Compound  Space group  Case  observed  Method  Remark  Result
PdCu (10-10) surface  R-3m, no. 166  9.3 Å slab  -  r2SCAN meta-GGA  -  avg. NN distance rNN 2.551 Å; z_max − z_min of the slab's atomic positions 8.352 Å; shortest interatomic distance d_min 2.463 Å
avogadrite (KBF4)  Pnma  (100) surface, 4.3 Å film  -  rev-vdW-DF2  -  theoretical bandgap energy 7.3 eV
LiLa2FeO6  R-3, no. 148  substitutional Ge on the O site, on 1 of 24 sublattice sites  -  r2SCAN meta-GGA  not the ground state  net spin magnetic moment per cell 16 μ_B; maximum site-projected spin moment 3.182 μ_B
Sr3Pt7Au2  C2/m  In substituting for Au, 1 in 6  -  r2SCAN meta-GGA  -  density of states N(E) averaged over approximately EF ± 0.4 eV 0.488 states/eV per atom
NP-LaPdSn  -  substitutional Ba on the La site, on 1 of 8 sublattice sites  -  r2SCAN meta-GGA  -  cell parameter a 7.786 Å; b 4.813 Å; c 7.972 Å; mean dopant–neighbour distance over the 16 closest atoms 3.599 Å; atomic volume change ΔΩ/Ω0 1.318 %
Pb3SnTe2Se2  C2/m, no. 12  -  -  r2SCAN meta-GGA  -  volume per atom 31 Å³ per atom
Sr2Pt4Si3 (100) surface  I-4m2, no. 119  6.2 Å slab  -  HSE06 hybrid DFT  -  workfunction 3.8 eV
LiAlSe2  Pna21  neutral Al vacancy, 32-atom cell, from the pure elements  -  MACE-MPA-0 (machine-learned potential)  -  energy of formation 4.5 eV
Zr2PdSe6  C2/m  (001) surface, 10.1 Å film  -  PET-OMAD-S (machine-learned potential)  -  surface energy σ 0.7 J/m^2
Ga5BAs6  Cm, no. 8  neutral Li at an interstitial site, vs. pure elements, 72 atoms/cell  -  HSE06 hybrid DFT  doubtful: it includes the strain energy of another functional's geometry  energy of formation 0.3 eV
orthorhombic LaGaO3  Pnma  -  volume = 11.78 Å³/atom (diffraction)  HISS  -  volume per atom 12 Å³ per atom
Ba4Ag2Ga  R-3m, no. 166  neutral Ag vacancy, vs. pure elements, 28 atoms/cell  -  MACE-MPA-0 (machine-learned potential)  -  energy of formation 0.6 eV